DFT results

trigonal SiGe (space group P3m1), (0001)-plane biaxial strain: +1.2% by Tersoff (force field) (remark: without LO-TO splitting) -> ω_max(Γ) 490 cm⁻¹; vs observed: Si0.5Ge0.5 (diamond-type random alloy, Fd-3m): highest zone-centre phonon 490 cm⁻¹ (film, 300 K, Raman scattering)
SbAlNP (space group R3m) by PET-MAD-S 1.6 (machine-learned potential) -> lowest ω_opt(Γ) (< 0 if imaginary) 106.2 cm⁻¹
wurtzite InN (space group P63mc), -1.2% biaxial strain in the (11-20) plane by MACE-MPA-0 (machine-learned potential) -> E_strained − E_unstrained 2.745 meV/atom, mean biaxial stress (tension positive) -2.260 GPa
trigonal NbWS3Se (space group P3m1) by LDA -> density of states at the Fermi level 0.453 states/eV per atom
orthorhombic Ba3HfTi2O9 (space group Amm2) by SevenNet-l3i5+D3(BJ) (machine-learned potential) -> bulk modulus B 128 GPa
monoclinic MgCd2SeTe2 (space group Cm) by PBEsol -> lowest ω_opt(Γ) (< 0 if imaginary) 37.83 cm⁻¹
trigonal GaInSb2 (space group P3m1) by r2SCAN (remark: without LO-TO splitting) -> ω_max(Γ) 208 cm⁻¹
orthorhombic WMo2Al (space group Ama2), uniaxial [001] strain of +2.4% by PBEsol -> theoretical energy band gap 0.00 eV
rhombohedral KNbO3, external pressure of 6 GPa by PBEsol -> atomic volume 12.4 A^3/atom; vs observed: KNbO3 (P4mm) at ambient pressure: volume 12.98 Å³/atom (diffraction)
hcp La (space group P63/mmc), (0001)-plane biaxial strain: +1.6% by BLYP -> atomic volume 41.3 A^3/atom; vs observed: unstrained La (Fm-3m): volume 37.30 Å³/atom (diffraction)
trigonal Ga6PAs5 (space group P3m1), (10-10)-plane biaxial strain: -2.4% by GFN1-xTB (tight binding) -> atomic volume 23.0 A^3/atom
cubic YPtSb (space group F-43m), (001)-plane biaxial strain: -1% by PBEsol -> theoretical density 9.790 g/cm³, average nearest-neighbor distance ⟨d_NN⟩ 2.817 Å, distance from antimony to the closest atom in its first coordination shell 2.817 Å, largest Sb–ligand distance in the first coordination shell 2.817 Å, out-of-plane strain normal to (001) 0.869 %
wurtzite BeTe (space group P63mc), (0001)-plane biaxial strain: +0.75% by PET-MAD-S 1.6 (machine-learned potential) -> atomic volume 23.0 A^3/atom
monoclinic SbB7N8 (space group Cm), uniaxial [010] strain of +0.75% by GFN1-xTB (tight binding) -> atomic volume 11.0 A^3/atom
Pd6GeSi2 (space group P-62m), +3% biaxial strain in the (0001) plane, other dimensions held by PBEsol (remark: doubtful) -> E_strained − E_unstrained 31.19 meV/atom
orthorhombic In4Al2P3As3 (space group Pmm2) by PET-OMat-S (machine-learned potential) -> atomic volume 25.8 A^3/atom
monoclinic Pb4SSeTe2 (space group Pm) by r2SCAN -> formation enthalpy -0.52 eV atom⁻¹
Zr4GeSb7 (space group Pm) by r2SCAN -> atomic volume 23.5 A^3/atom
monoclinic Li2SeO3 (space group Cc) by MACE-MPA-0 (machine-learned potential) (remark: without LO-TO splitting) -> ω_max(Γ) 755 cm⁻¹
hexagonal Mg3Y2In3 (space group P-6m2) by PET-OMat-S (machine-learned potential) (remark: without LO-TO splitting) -> ω_max(Γ) 245 cm⁻¹
tetragonal BaTiO3, external pressure of 8 GPa by SCAN -> atomic volume 12.3 A^3/atom; vs observed: BaTiO3 (P4mm) at ambient pressure: volume 12.86 Å³/atom (diffraction)
Hf3GeO8 (space group P-4m2), on the lattice of Hf3ZrO8 by HSE06@PBE -> theoretical minimum direct band gap 2.176 eV
trigonal Zn6SeTe5 (space group P3m1), uniaxial [1-100] strain of +2% by HSE06@PBE -> theoretical energy band gap 1.46 eV
bcc Fe (space group Im-3m), biaxially strained by +3% in the (001) plane, cell otherwise fixed by LDA -> N(E) within ~0.2 eV of E_F 1.036 states/eV per atom, Fermi velocity averaged over the Fermi surface 4.000 10⁵ m/s, spin polarisation near the Fermi level 39.51 %, highest spin magnetic moment among all atomic sites 2.037 μB, E_strained − E_unstrained 29.40 meV/atom, mean biaxial stress (tension positive) 14.22 GPa; vs observed: unstrained Fe (Im-3m): ordered moment 2.2 μB (for Fe, neutron scattering)